According to r2SCAN + SOC, Mg2Al2Te2Se3 in P-3m1 has an electrical conductivity per relaxation time σ/τ of the undoped material at 900 K of 2.3e-05 ×10¹⁸ per Ω m s.
At the r2SCAN + SOC level, MgVP2O7 in P-1 shows a magnetocrystalline anisotropy coefficient of 0.016 MJ/m³ and an E_MAE of 0.012 meV per magnetic atom.
According to r2SCAN + SOC, SrFe2As2 in I4/mmm has an orbital moment μL of Fe with magnetisation parallel to [1 −1 0] of 0.068 μB and an orbital moment μL of Fe for spins parallel to the c axis of 0.066 μB.
According to r2SCAN + SOC, La2MgMnC in P4/mmm has a magnetocrystalline anisotropy coefficient of 0.047 MJ/m³ and an E_MAE of 0.035 meV per magnetic atom.
At the r2SCAN meta-GGA level, a neutral missing titanium atom (VTi) in NiTi3S6 in P-31c (site 2b at 0 0 0, Ti-rich) (remark: ends as Ni on Ti's site, 4.4 Å from a vacancy of Ni) shows a formation enthalpy of 3.91 eV.
According to r2SCAN meta-GGA, gold-197 Mössbauer spectra of CaPdAu in Imma has an Au Mössbauer ΔEQ of -3.18 mm/s, a zz component of the Au electric-field-gradient tensor in its principal axis system of -30.0 ×10²¹ V/m² and an EFG asymmetry parameter η at the Au site of 0.00.
According to r2SCAN meta-GGA, Ba2SrIn in P4/mmm has a magnetization M of 0.00 Bohr magnetons per atom.
At the r2SCAN + SOC level, VNiRhZn in P4mm shows an orbital moment μL of Ni for spins parallel to the c axis of 0.036 μB, an orbital moment μL of V for spins parallel to the a axis of 0.003 μB and an orbital moment μL of Rh for spins parallel to the a axis of -0.002 μB.
At the r2SCAN meta-GGA level, iridium-193 Mössbauer spectra of MgIrSi2 in Cmcm shows an Ir Mössbauer ΔEQ of -1.80 mm/s, a zz component of the Ir electric-field-gradient tensor in its principal axis system of -11.6 ×10²¹ V/m² and an EFG asymmetry parameter η at the Ir site of 0.08.
At the r2SCAN meta-GGA level, iridium-193 Mössbauer spectra of Mg2IrGa6 in P-3m1 shows an Ir Mössbauer ΔEQ of -1.94 mm/s, a zz component of the Ir electric-field-gradient tensor in its principal axis system of -12.6 ×10²¹ V/m² and an EFG asymmetry parameter η at the Ir site of 0.00.
According to r2SCAN meta-GGA, iridium-193 Mössbauer spectra of LaTiNbIr2 in I-4m2 has an Ir Mössbauer ΔEQ of -3.90 mm/s, a zz component of the Ir electric-field-gradient tensor in its principal axis system of -25.2 ×10²¹ V/m² and an EFG asymmetry parameter η at the Ir site of 0.15.
According to r2SCAN + SOC, Co8Ge in I4/mmm has a magnetocrystalline anisotropy coefficient of -0.39 MJ/m³ and an E_MAE of -0.031 meV per magnetic atom.
At the r2SCAN+rVV10 with HSE06 band edges level, the Ia-3d Gd3Ga5O12(110)/Fm-3m PbSe(110) heterojunction (remark: 4f levels left out; this method missed its lab check) shows a conduction band step from PbSe to Gd3Ga5O12 of 1.79 eV.
According to HSE06 hybrid DFT, calcium incorporated on the zirconium sublattice adjacent to nitrogen incorporated on the oxygen sublattice (CaZr–NO) in baddeleyite (zirconium dioxide) (remark: Ca_Zr–N_O(-1) is lower with its parts further apart) has a metastable double acceptor level (-1/-2) above Ev of 2.53 eV and a metastable double acceptor level (-1/-2) below Ec of 2.76 eV.
According to r2SCAN + SOC, manganese aluminate in Imma has a magnetocrystalline anisotropy coefficient of 0.046 MJ/m³ and an E_MAE of 0.020 meV per magnetic atom.
According to r2SCAN with HSE06 band edges, the Cr/Cd2SeTe(001) metal-semiconductor junction (remark: this method failed a lab check: a barrier's change between two contacts on one III–V crystal; this method failed a lab check: a barrier's change between two nitrides or other such compounds on Si or Ge) has an n-SBH of -0.32 eV and a p-SBH of 1.41 eV.
According to G0W0@HSE06, AlVTe2O8 in P21/c (on the r2SCAN+rVV10 structure) has a calculated smallest direct band-gap energy Eg,dir of 4.77 eV. In the lab, it shows a band gap of 2.9 eV (UV-vis diffuse reflectance).
According to r2SCAN meta-GGA, gold-197 Mössbauer spectra of SrNi3Au2 in P6/mmm has an Au Mössbauer ΔEQ of -3.70 mm/s, a zz component of the Au electric-field-gradient tensor in its principal axis system of -34.9 ×10²¹ V/m² and an EFG asymmetry parameter η at the Au site of 0.00.
At the r2SCAN meta-GGA level, Ca2IrSi2 in C2/m shows a zz component of the Ir electric-field-gradient tensor in its principal axis system of -12.2 ×10²¹ V/m², an EFG asymmetry parameter η at the Ir site of 0.42, an absolute value of the nuclear quadrupole coupling constant of iridium of 240 MHz and a highest NQR transition frequency for Ir of 124 MHz.
At the GW (G0W0@r2SCAN) level, Cu2ZnSiSe4 in Pmn21 shows a calculated smallest direct band-gap energy Eg,dir of 1.77 eV, a calculated E_gap with SO coupling of 1.75 eV and a calculated min. direct gap (incl. SOC) of 1.75 eV. Experiment gives Cu2ZnSiSe4 (Pmn21) a smallest direct gap of 2.35 eV (wurtz-stannite, 300 K) and a band gap of 2.2 eV (orthorhombic, wurtzite-derived).
At the r2SCAN + SOC level, Fe2Ni8Ge in C2/m shows a magnetocrystalline anisotropy coefficient of 0.11 MJ/m³, an E_MAE of 0.0083 meV per magnetic atom, a μ₀H_a of 0.28 T, a magnetic hardness parameter √(K/(μ₀M_s²)) of 0.37 and an upper limit of the energy product of 161 kJ/m³.
According to r2SCAN with HSE06 band edges, chlorine incorporated on the oxygen sublattice (ClO) in Ruddlesden-Popper barium orthostannate in I4/mmm (site 4e at 0 0 0.16, in the growth that favours it most) (remark: further charges may be stable) has a formation energy (charge +1, Fermi level at VBM) of -1.20 eV.
At the r2SCAN + SOC level, MgMnPt2 in P4/mmm shows an orbital moment μL of Mn for spins parallel to the c axis of 0.028 μB and an orbital moment μL of Mn for spins parallel to the a axis of 0.015 μB.
According to r2SCAN meta-GGA, Sc2IrPt in P4/mmm has an absolute value of the nuclear quadrupole coupling constant of iridium of 145 MHz, a highest NQR transition frequency for Ir of 72.3 MHz, a zz component of the Pt electric-field-gradient tensor in its principal axis system of 1.66 ×10²¹ V/m² and an EFG asymmetry parameter η at the Pt site of 0.00.
According to r2SCAN + SOC, MgCu2-type ThRu2 has a magnetocrystalline anisotropy coefficient of -0.19 MJ/m³ and an E_MAE of -0.043 meV per magnetic atom.
According to r2SCAN meta-GGA, Ag2PF6 in C2/c has an EFG asymmetry parameter η at the Ag site of 0.13.
According to r2SCAN meta-GGA, Pd6AuZn2 in P42/mnm has a zz component of the Au electric-field-gradient tensor in its principal axis system of -9.93 ×10²¹ V/m², an EFG asymmetry parameter η at the Au site of 0.11, an absolute value of the nuclear quadrupole coupling constant of gold of 131 MHz and a highest NQR transition frequency for Au of 65.8 MHz.
According to r2SCAN with HSE06 band edges, lanthanum incorporated on the barium sublattice (LaBa) in Ba2Bi2O7 in Imma (site 4a at 0 0 0, in equilibrium with the phases into which the crystal would decompose) (remark: further charges may be stable; Its formation energy is below zero at every Fermi level, so either the crystal takes up this defect in bulk, or a competing phase that would limit it isn't listed) has a formation energy (charge +1, Fermi level at VBM) of -1.91 eV and a formation energy (charge 0, Fermi level at VBM) of -0.49 eV.
At the r2SCAN meta-GGA level, gold-197 Mössbauer spectra of BaAu6Al in R-3m shows an Au Mössbauer ΔEQ of -1.30 mm/s, a zz component of the Au electric-field-gradient tensor in its principal axis system of -12.2 ×10²¹ V/m² and an EFG asymmetry parameter η at the Au site of 0.17.
According to r2SCAN meta-GGA, K2IrTa3O12 in R-3m has an absolute value of the nuclear quadrupole coupling constant of iridium of 309 MHz and a highest NQR transition frequency for Ir of 154 MHz.
According to r2SCAN meta-GGA, IrPtZn2 in P4/mmm has a zz component of the Ir electric-field-gradient tensor in its principal axis system of -1.98 ×10²¹ V/m², an EFG asymmetry parameter η at the Ir site of 0.00, an absolute value of the nuclear quadrupole coupling constant of iridium of 39.0 MHz, a highest NQR transition frequency for Ir of 19.5 MHz, a zz component of the Pt electric-field-gradient tensor in its principal axis system of 7.42 ×10²¹ V/m² and an EFG asymmetry parameter η at the Pt site of 0.00.
According to r2SCAN meta-GGA, HfCoRhPt in Pmmm has a zz component of the Pt electric-field-gradient tensor in its principal axis system of 14.9 ×10²¹ V/m² and an EFG asymmetry parameter η at the Pt site of 0.96.